[DFT (PBEsol)] B1 yttrium monoselenide, +2% (001) biaxial strain, out-of-plane dimension fixed: theoretical energy band gap = 0.00 eV [experimental value: unstrained YSe (Fm-3m): band gap = 0 eV (a metal, no gap)]
[DFT (PBEsol)] ordered CuBr0.5Cl0.5 (P-4m2): B0 = 58 GPa
[DFT (PBEsol)] Ta2WN3 (tantalum tungsten nitride) (P-62m): C33 = 645.9 GPa, C44 = 163.6 GPa, polarization-averaged intraband plasma energy = 4.464 eV, intraband plasma frequency ωp (E ∥ ab) = 3.907 eV, free-carrier plasma energy in the c direction = 5.408 eV, mean ρ0 × λ over crystal directions = 11.82 10⁻¹⁶ Ω m²
[DFT (PBE)] LaC2 (I4/mmm), on the lattice of CaC2: average DOS within approximately ±0.2 eV of the Fermi level = 0.311 states/eV per atom, Fermi-surface average of vF = 7.656 10⁵ m/s
[PET-OMat-S (machine-learned potential)] LiF (Fm-3m), +1% biaxial strain in the (111) plane: volume per atom = 8.5 A^3/atom [experimental value: unstrained LiF (Fm-3m): volume = 8.17 Å³/atom (diffraction)]
[DFT (PBEsol)] white tin (tin), (001)-plane biaxial strain: +1%: ρλ figure of merit for basal-plane transport = 7.670 10⁻¹⁶ Ω m², ρλ along the c-axis = 9.377 10⁻¹⁶ Ω m², energy relative to the unstrained structure = 1.968 meV atom⁻¹, average in-plane stress (tensile positive) = 1.119 GPa
[r2SCAN meta-GGA] intermetallic TiMoCu2 (Pmmm): formation energy = 0.09 eV/atom
[PET-OMAD-S (machine-learned potential)] In2AlSb2As (I-4m2) (remark: without LO-TO splitting): top zone-centre optical mode = 315 cm-1
[r2SCAN meta-GGA] Ga2AlNAs2 (I-4m2): volume per atom = 18.5 A^3/atom
[DFT (PBEsol)] RhNiTi2 (P4/mmm): softest optical mode frequency at q = 0 (negative if unstable) = 77.67 cm-1
[r2SCAN meta-GGA] Mg3InC (magnesium indium carbide) (Pm-3m): formation energy = 0.07 eV/atom
[HSE06 hybrid DFT] luzonite AlGa3As4 (P-43m): theoretical energy band gap = 1.70 eV [experimental value: Ga0.75Al0.25As (alloy, F-43m): band gap = 1.81 eV (film, 300 K, direct, reflectivity)]